DFT results

| Formula | Space group | System | Theory | Remark | Result | experiment |
|---|---|---|---|---|---|---|
| FeCo$_6$Pt$_7$ | P4/mmm | - | DFT-r2SCAN | - | density of states within about 0.4 eV of the Fermi level 0.809 states/eV per atom; spin polarisation near the Fermi level -62.64 %; largest spin moment on one atom 3.282 μB | - |
| alpha-Sn | - | - | DFT-r2SCAN | - | volume 35.4 Å³/atom | volume = 34.19 Å³/atom (diffraction) |
| GeC$_3$ | Imm2 | - | vdW-DF | - | volume 9.2 Å³/atom | - |
| In$_2$Ga$_2$SSe$_3$ | P3m1 | - | PBE+D3(BJ) | - | mean electron mass 0.10 m_e | - |
| Ta$_5$VN$_6$ | P$\bar{6}$ | - | DFT-r2SCAN | - | lattice constant a 5.172 Å; lattice constant c 5.743 Å; density 12.98 g/cm³; mean distance to the nearest neighbour 2.070 Å; shortest distance from N to its first shell of neighbours 2.033 Å; longest distance from N to its first shell of neighbours 2.164 Å | - |
| monoclinic InSe | - | - | PET-MAD-S 1.6+D3(BJ) (machine-learned potential) | without LO-TO splitting | top optical phonon 227 cm-1 | InSe (gamma (layered), R3m): highest zone-centre phonon = 227 cm⁻¹ (Raman) |
| Sn3C2Ge | P3m1 | at 2 GPa | DFT-PBE | doubtful | density of states within about 0.4 eV of the Fermi level 0.161 states/eV per atom | - |
| NbWCo$_4$ | F$\bar{4}$3m | [110] axis strained uniaxially by -0.75% | DFT-PBEsol | - | calculated band gap 0.00 eV | - |
| ordered Cs$_{0.5}$Rb$_{0.5}$Cl | R$\bar{3}$m | - | HSE06@PBE | - | calculated band gap 6.09 eV | - |
| ordered Ga$_{0.5}$Al$_{0.5}$N | R3m | - | PET-OMat-S (machine-learned potential) | - | volume 11.2 Å³/atom | - |
| ordered Na$_{0.5}$Li$_{0.5}$S | P3m1 | ε$_{biax}$ = +1.5% in the (0001) plane | PET-OMat-S (machine-learned potential) | - | energy relative to the unstrained cell 1.984 meV/atom; mean in-plane stress, positive in tension 1.029 GPa | - |
| CaCdF4 | R-3m | +0.75% biaxial strain in the (10-10) plane | DFT (LDA) | doubtful | hole mass (harmonic mean over directions) 3.744 m_e | - |
| cubic Ba2BiTaO6 | Fm-3m | +2% uniaxial strain along [111] | DFT-r2SCAN | - | hole mass (harmonic mean over directions) 0.363 m_e; energy relative to the unstrained cell 2.156 meV/atom; uniaxial stress, positive in tension 2.090 GPa | - |
| ZrSiN2O | Cc | - | HSEsol | - | calculated smallest direct gap 4.579 eV | - |
| Si$_3$C$_5$ | P$\bar{4}$3m | ε$_{biax}$ = -1.5% in the (001) plane | WC | without LO-TO splitting | top optical phonon 917 cm-1 | - |
| BaSrTiSnO$_6$ | Pmmm | pressurized to 7.5 GPa | DFT-r2SCAN | - | lowest optical phonon at the zone centre (negative if imaginary) -148.5 cm⁻¹ | - |